Compound & Space group & Case & experiment & Functional & Remark & Result \\
\hline
LaLu2Pt2 intermetallic & Pnma, no. 62 & - & - & GGA-PBEsol & - & heat of formation -0.96 eV per atom \\
BiPdO2Br & Cmcm, no. 63 & - & - & r2SCAN+rVV10 & - & computed energy gap 1.02 eV \\
scandium cobalt germanide (ScCoGe2) & Immm, no. 71 & - & - & r2SCAN meta-GGA & - & theoretical density 6.51 g/cm^3; energy above the convex hull of competing phases 4 meV/atom; atomisation energy per atom 4.65 eV per atom; density of states at the Fermi level 0.34 per eV per atom \\
uranium cobalt phosphide (UCo2P2) & I4/mmm, no. 139 & - & - & r2SCAN meta-GGA & - & energy above the convex hull of competing phases 29 meV/atom; density of states at the Fermi level 0.45 per eV per atom \\
lanthanum nickel gallium arsenide (LaNi4Ga2As2) & I4/mmm, no. 139 & - & - & r2SCAN meta-GGA & - & theoretical density 8.07 g/cm^3; energy above the convex hull of competing phases 60 meV/atom; atomisation energy per atom 4.41 eV per atom; density of states at the Fermi level 0.50 per eV per atom \\
copper chromium oxide (CuCr2O4) & I41md, no. 109 & - & CuCr2O4 (phase not stated): density = 5.4 g/cm³ (tetragonal) & r2SCAN meta-GGA & - & theoretical density 5.47 g/cm^3; energy above the convex hull of competing phases 4 meV/atom; atomisation energy per atom 5.13 eV per atom \\
USbSe & P4/nmm, no. 129 & - & - & r2SCAN+rVV10 & - & theoretical density 9.38 g/cm^3; energy above the convex hull of competing phases -102 meV/atom; atomisation energy per atom 5.02 eV per atom; density of states at the Fermi level 0.58 per eV per atom \\
cesium thallium fluoride (Cs3TlF6) & R-3, no. 148 & - & - & r2SCAN meta-GGA & - & theoretical density 5.05 g/cm^3; energy above the convex hull of competing phases -13 meV/atom; atomisation energy per atom 3.59 eV per atom \\
RbFeSiO4 & P63, no. 173 & - & - & GGA-PBE & - & maximum magnetic moment on an individual atom 3.57 μ_B; magnetization 0.00 T; energy advantage of parallel spin alignment over the best alternative arrangement -28.6 meV per magnetic atom \\
YIr3Ga2 intermetallic & P6/mmm, no. 191 & - & - & r2SCAN meta-GGA & - & heat of formation -0.71 eV per atom \\
CsZnIrF6 & Imma & - & - & r2SCAN meta-GGA & - & volume 15.9 Å3/atom \\
CsCuSO4 & F-43m, no. 216 & - & - & r2SCAN meta-GGA & - & volume 18.8 Å3/atom \\
barium mercury tungsten oxide (Ba2HgWO6) & I4/m, no. 87 & - & - & HSE06 hybrid DFT & - & total magnetic moment per atom 0.00 μ_B/atom \\
strontium osmium phosphide (SrOs2P2) & I4/mmm, no. 139 & - & - & r2SCAN+rVV10 & - & total magnetic moment per atom 0.00 μ_B/atom \\
lithium iron fluoride (LiFe2F6) & C2/m, no. 12 & - & - & GGA-PBE & - & heat of formation -2.28 eV per atom \\
LiHS & Pnma, no. 62 & - & LiHS (phase not stated): formation enthalpy = -254.4 kJ/mol & r2SCAN meta-GGA & - & heat of formation -0.87 eV per atom \\
aluminum chromium chloride (AlCrCl6) & R3, no. 146 & - & - & r2SCAN+U+rVV10 & the magnetic order is undecided & maximum magnetic moment on an individual atom 2.73 μ_B; magnetization 0.20 T; energy advantage of parallel spin alignment over the best alternative arrangement 0.0 meV per magnetic atom \\
GdPdAgIn intermetallic & F-43m, no. 216 & - & - & r2SCAN meta-GGA & - & maximum magnetic moment on an individual atom 7.11 μ_B; magnetization 0.00 T; absolute value of the spin polarization at EF 0.0 %; energy advantage of parallel spin alignment over the best alternative arrangement -1 meV per magnetic atom \\
LuSb3F12 & Cm & gap: HSE06, wavelength: 589, thickness: 500 & - & an independent-particle absorption spectrum (r2SCAN+D3, shifted to HSE06's gap) & - & Abbe value 42.7 \\
aluminum molybdenum oxide (AlMoO4) & C2/m, no. 12 & - & - & r2SCAN meta-GGA & - & volume 9.8 Å3/atom \\
barium yttrium selenide (BaY2Se4) & Cm, no. 8 & - & - & HSEsol & - & computed energy gap 2.16 eV \\
cesium zinc palladium fluoride (Cs2ZnPdF6) & Fm-3m, no. 225 & - & - & r2SCAN meta-GGA & - & total magnetic moment per atom 0.00 μ_B/atom \\
bismuth iron oxide (BiFeO3) & R-3, no. 148 & - & BiFeO3 (R3c): volume = 12.40 Å³/atom (10 K, diffraction) & r2SCAN+U & - & volume 15.6 Å3/atom \\
vanadium molybdenum nitride (VMo2N2) & I4/mmm, no. 139 & - & - & GGA-PBE & - & shear modulus of elasticity 148 GPa; modulus of elasticity 382 GPa \\
CsRhF7 & C2/m & - & - & r2SCAN meta-GGA & - & heat of formation -1.79 eV per atom \\
Cr5O4F8 & Cm, no. 8 & - & - & r2SCAN+U & - & total magnetic moment per atom 0.82 μ_B/atom \\
cesium rubidium copper chloride (CsRbCu2Cl6) & P2/c, no. 13 & - & - & r2SCAN+rVV10 & - & theoretical density 3.62 g/cm^3; energy above the convex hull of competing phases 11 meV/atom; atomisation energy per atom 3.23 eV per atom \\
sodium iron hydride (NaFe3H6) & C2/m, no. 12 & - & - & r2SCAN meta-GGA & the magnetic order is undecided & total magnetic moment per atom 0.64 μ_B/atom \\
thallium manganese oxide (TlMn7O12) & Im-3, no. 204 & - & - & r2SCAN meta-GGA & - & heat of formation -1.91 eV per atom \\
rubidium sodium platinum telluride (RbNaPtTe2) & Pmmn, no. 59 & - & - & r2SCAN+rVV10 & - & total magnetic moment per atom 0.00 μ_B/atom \\
Sr3Fe2O5Br2 & I4/mmm & - & volume = 16.56 Å³/atom (diffraction) & r2SCAN+U+rVV10 & - & volume 16.5 Å3/atom \\
CrVF4 & C2/m & - & - & r2SCAN+U & - & maximum magnetic moment on an individual atom 3.12 μ_B; magnetization 0.00 T; energy advantage of parallel spin alignment over the best alternative arrangement -1.4 meV per magnetic atom \\